DFT results

DD-RSH-CAM gives monoclinic Ba2BiTaO6 (+1% (100) biaxial strain) a calculated smallest valence-to-conduction band gap at the same k-point of 4.283 eV. Experimentally, Ba2BiTaO6 (R-3) has a band gap of 3.2 eV (film, 40 nm, optical absorption). DFT-PBEsol predicts that BaF2 (P63/mmc) has a calculated smallest valence-to-conduction band gap at the same k-point of 6.146 eV. Experiment gives BaF2 (Fm-3m) a smallest direct gap of 11.0 eV (far-UV reflectance). r2SCAN+SOC gives Mg2AgInSe4 (Cm, No. 8) a calculated smallest valence-to-conduction band gap at the same k-point of 0.601 eV. r2SCANh gives GaAl6P4As3 (R3m, No. 160) (-1% (11-20) biaxial strain) a calculated smallest valence-to-conduction band gap at the same k-point of 2.528 eV.